Bi2O2Se (bismuth oxyselenide) in No. 139
functional: PBE
cell volume per atom: 19.2 Å³/atom
experiment: volume = 18.49 Å³/atom (diffraction)